Calculated properties

r2SCAN predicts that the nickel aluminum oxide NiAl2O [I-4m2] has an average volume per atom of 11.8 Å3/atom.
r2SCAN predicts that PdSiTe [P213] has an average volume per atom of 20.1 Å3/atom.
r2SCAN gives Ba5IrPtIn [Ima2] an average volume per atom of 36.8 Å3/atom.
r2SCAN gives the dysprosium gallium oxide Dy5Ga3O12 [Ia-3d] an average volume per atom of 12.9 Å3/atom.
r2SCAN predicts that the lithium indium nitride Li9In2N5 [P-1] has an average volume per atom of 10.2 Å3/atom.
PBEsol gives kesterite-type Cu2ZnSiSe4 an average volume per atom of 20.7 Å3/atom.
r2SCAN gives HfTiNbSnB5 [Cmcm] an average volume per atom of 11.6 Å3/atom.
HSE06 predicts that BaCaAgIO6 [Pc] has an average volume per atom of 14.7 Å3/atom.
r2SCAN gives the nickel copper zinc nitride Ni9Cu3Zn4N4 [Pm-3m] an average volume per atom of 10.6 Å3/atom.
HSE06 gives AgCuScInO4 [P3m1] (no spin) an average volume per atom of 13.8 Å3/atom.
vdW-DF-cx gives β-GaS [P63/mmc] an average volume per atom of 21.6 Å3/atom. Experimentally, it has a volume of 21.57 Å³/atom (diffraction).
r2SCAN gives Ga2Al2GeSb2Te [P222] an average volume per atom of 27.9 Å3/atom.